First-principles data

compound & space group & case & functional & result & expt. \\
\hline
ZnV4GaC2 & P-6m2 & - & PET-OMAD-S (machine-learned potential) & G$_{VRH}$ 101.5 GPa; Hill-averaged Young's modulus 252.1 GPa; elastic modulus C$_{11}$ 289.1 GPa; elastic modulus C$_{12}$ 97.50 GPa; elastic modulus C$_{13}$ 103.3 GPa; elastic modulus C$_{33}$ 281.7 GPa & - \\
Sc$_2$InC & R-3m & - & WC & average volume per atom 18.1 A^3/atom & - \\
Y$_3$PdAl$_3$Ge$_2$ & P-62m & - & GGA-PBEsol & elastic modulus C$_{33}$ 182.7 GPa; elastic modulus C$_{44}$ 91.26 GPa; Poisson's ratio ν$_H$ in the Hill approximation 0.238; aggregate compressional wave velocity V$_P$ 5.579 km s⁻¹; v$_t$ (polycrystal) 3.272 km s⁻¹; Debye temperature from elastic constants 402.3 K & - \\
LaRhSn$_3$ & I4mm & - & GGA-PBEsol & lowest Γ-point phonon frequency excluding acoustic modes (imaginary reported as negative) 69.98 1/cm; 300 K lattice-scattering resistivity in the basal plane 30.45 μΩ cm; phonon contribution to the c-axis resistivity at 300 K 28.65 μΩ cm; electron-phonon coupling constant λ 0.298; electronic mean free path ℓ at 300 K 8.533 nm & - \\
BaAu2P4 & Fddd & +2% biaxial strain in the (010) plane & HISS & calculated E$_g$ 0.85 eV & - \\
IrAu$_3$ & Pm-3m & - & HSE & average v$_F$ 5.257 10⁵ m/s & - \\
Na & Im-3m & -2.25% biaxial strain in the (111) plane, other dimensions held & rVV10 & N(E) within ~0.2 eV of E$_F$ 0.431 states/eV per atom; average v$_F$ 11.02 10⁵ m/s; unscreened plasma energy averaged over polarisation directions 6.314 eV; in-plane Drude plasma frequency 6.316 eV; unscreened plasma frequency along c 6.310 eV; (ρλ)_avg over directions 13.12 10⁻¹⁶ Ω m² & unstrained Na (Im-3m): plasma energy 5.91 eV (from optical plasma edge, core polarisation neglected) \\
BaMn$_2$Sb$_2$O & P4/mmm & on the lattice of BaMn2As2O & PBEsol+DMFT & largest screened d-shell local moment in the paramagnetic phase 3.418 μB; largest equal-time local magnetic moment of any d shell 3.611 μB & - \\
Al$_4$N$_3$P & P3m1 & at 3 GPa & MACE-MPA-0 (machine-learned potential) & lowest Γ-point phonon frequency excluding acoustic modes (imaginary reported as negative) 102.0 1/cm & - \\
α-cristobalite GeO2 & P41212 & +0.75% uniaxial strain along [100] & r2SCAN-L & calculated E$_g$ 3.55 eV & unstrained GeO2 (rutile, P42/mnm): band gap 4.68 eV (10 K, optical absorption) \\
Ca2PdAuP2 & P-6m2 & - & SCAN & E$_{form}$ -1.12 eV/atom & - \\
scheelite scandium vanadate & - & - & HSE & calculated E$_g$ 3.92 eV & ScVO4 (I41/amd): optical gap 3.49 eV (77 K, lowest band of the luminescence excitation spectrum) \\
ordered Ge$_{0.5}$Si$_{2.5}$C & Pmm2 & +3.6% uniaxial strain along [100], other dimensions held & GGA-PBEsol & N(E) within ~0.2 eV of E$_F$ 0.101 states/eV per atom; strain-induced change in total energy 9.781 meV/atom; uniaxial stress σ (positive in tension) 6.462 GPa & - \\
hexagonal La2O3 & P-3m1 & +1.5% uniaxial strain along [1-100], other dimensions held & HSE & calculated minimum direct band gap 5.407 eV; strain-induced change in total energy 2.418 meV/atom; uniaxial stress σ (positive in tension) 3.096 GPa & La2O3 (C-form, Ia-3): optical gap 5.6 eV (film, onset of strong absorption, UV absorption edge) \\
ScCdAg$_2$ & P4mm & - & vdW-DF2 & calculated E$_g$ 0.00 eV & - \\
L12 trinickel aluminide & - & +2.4% biaxial strain in the (110) plane & WC & N(E) within ~0.2 eV of E$_F$ 0.965 states/eV per atom; average v$_F$ 2.278 10⁵ m/s & - \\